CaMnO3 (Pnma) by r²SCAN → formation energy from the elements -2.63 eV/atom; vs expt.: formation enthalpy -2.566 eV/atom (powder)
Ti2V2C3 (C2/m) by phonons alone in r2SCAN, at 300 K → electron λ_mfp (300 K, r2SCAN) 9.0 nm
Hf4PdC3 (R-3m), (01-18) surface by r²SCAN → surface energy per unit area 1.74 J m⁻²
BaAg2SnS4 (I222) by r2SCAN+rVV10 (remark: with a line 91% as strong at 353 cm⁻¹) → wavenumber of the strongest IR band 182 1/cm
HfPd2 (I4/mmm) by r²SCAN → hyperbolic window width ΔE 0.00 eV, CIELAB chroma 2, lightness in CIE L*a*b* colour space 67, a* (+ red, − green) 2, colour coordinate b* 0.0, smallest eigenvalue of the plasma frequency tensor 4.03 eV
BaCdBi2 (I4/mmm) by r2SCAN+rVV10 → V/N 33.4 Å³ per atom
VFeCo4Ga2 (P4/mmm), double counting: fixed, bands: r2scan, kelvin: 600 by r2SCAN+DMFT at 600 K with a fixed double counting, paramagnetic, with an assumed rate for phonons → dc resistivity ρ at T = 600 K (DMFT) 169 μΩ-cm, thermoelectric power calculated within DMFT at 600 K -31.3 uV/K
CuCdAlTe3 (Cm) by HSEsol (remark: without LO-TO splitting) → top zone-centre optical mode 336 1/cm
SrCaSi (Pnma) by r²SCAN → lattice thermal conductivity along the a axis at 300 K from the Boltzmann transport equation with r2SCAN 2.33 W m-1 K-1, BTE-calculated b-direction phonon thermal conductivity κ_ph at 300 K in r2SCAN 2.57 W m-1 K-1, lattice thermal conductivity κ_L in the c direction at 300 K from the phonon BTE with the r2SCAN functional 2.49 W m-1 K-1, κ-weighted median phonon MFP (r2SCAN, BTE, 300 K) 32.9 nm, Tr(κ_L)/3 of the isotopically pure material at 300 K (BTE, r2SCAN functional) 2.48 W m-1 K-1, r2SCAN BTE 4ph share of heat-carrying phonon scattering at T = 300 K 8.0 %
Cu3Mg2AsO6 (R-3c) by r²SCAN → net spin moment 0.00 μ_B/atom
Sr2La2Cr3MoO12 (C2/m) by r²SCAN (remark: the magnetic order is undecided) → net spin moment 0.10 μ_B/atom
MgZrN2 (I41/amd) by r²SCAN → V/N 11.4 Å³ per atom
Mg2GeSiN4 (Pc) by r²SCAN → shear modulus G 102 GPa, modulus of elasticity in tension 256 GPa
Cs3Ag7 (Cmmm) by r²SCAN → net spin moment 0.00 μ_B/atom
Ra4Hf3TiO12 (P4/mmm) by G0W0 from r2SCAN, with spin-orbit coupling where it matters, averaged at 300 K, over all directions → average hole effective mass (G0W0) 2.06 mₑ
CoTe6O13 (R-3) by Meep, on r2SCAN+U with the gap of HSE06 → ER of the wire-grid polarizer (WGP) at 248 nm 22.2 dB, WGP transmission T (λ = 248 nm) 46 %
SrGe2O5 (Pbam) by HSE → V/N 11.6 Å³ per atom
stannite CuZn2InSe4 by r²SCAN → shear modulus G 27 GPa, modulus of elasticity in tension 70 GPa
ScTiN2 (I41/amd), spin-orbit: if heavy by r²SCAN → 300 K resistivity of 8-nm-wide square nanowires from r2SCAN, corrected for spin-orbit interaction where applicable 29.4 μΩ-cm
In5As3S3 (Pmm2) by Boltzmann equation in r2SCAN → fraction of the phonon thermal conductivity carried by interband tunneling at 300 K (r2SCAN BTE) 1.61 %, κ_L,max/κ_L,min at 300 K (r2SCAN, BTE) 2.69, minimum principal component of κ_ph(300 K) from the BTE at the r²SCAN level 2.76 W m-1 K-1, mean fractional phonon linewidth at T = 300 K from r²SCAN Boltzmann transport calculations 1.72 %, average κ_L (r2SCAN, 300 K) 5 W m-1 K-1
Pr3Nd2Te6 (C2/m) by r2SCAN, from the optical spectrum → ħω_p (Drude) 3.69 eV
La3Mg4Si4 (Immm) by r²SCAN → ω_p,mid/ω_p,max (principal values) 0.95, integrated solar absorptance A_sol of an optically flat surface 49 %, visible light transmission (VLT) at 10 nm film thickness 22 %, −Re(ε)/Im(ε) at a wavelength of 633 nm 0.00, reflectance (633 nm) 47 %, ΔR between polarizations at 633 nm 5 points
Rh2Ge (Pnma) by r²SCAN → bulk modulus K 222 GPa
Ca3MgSe4 (P4/mmm) by HSE → theoretical bandgap 2.95 eV
Fe6Ge2Si (P-62m), (30-32) surface by r²SCAN → surface energy per unit area 1.61 J m⁻²
Ba3PtSb2 (Pnma) by r²SCAN → shear modulus G 18 GPa, modulus of elasticity in tension 46 GPa
Cu4GeO4 (P42/n) by r²SCAN → formation energy from the elements -0.86 eV/atom
brezinaite (Cr3S4) (C2/m) by r²SCAN → shear modulus G 45 GPa, modulus of elasticity in tension 112 GPa
Ba3In2O6 (I4/mmm) by the Bethe-Salpeter equation for an X-ray absorption spectrum (on r2SCAN's bands) (remark: at one of O's 2 sites) → Bethe–Salpeter O 1s photoabsorption cross section at the lowest-energy peak 0.92 Mb
Ba2TaNb4O9 (P4/mmm) by r²SCAN → shear modulus G 117 GPa, modulus of elasticity in tension 293 GPa
Sc3AsTe2 (C2/m) by r2SCAN, Reuss's bound at 300 K → bulk modulus in the Reuss approximation at T = 300 K from the r2SCAN meta-GGA 68.3 GPa
Mg3ZnO4 (Pm-3m) by G0W0 from r2SCAN (with r2SCAN's spin-orbit coupling added) → theoretical G0W0+SOC direct band gap 6.41 eV, theoretical direct QP gap minus fundamental QP gap (G_0W_0, SOC included) 1.27 eV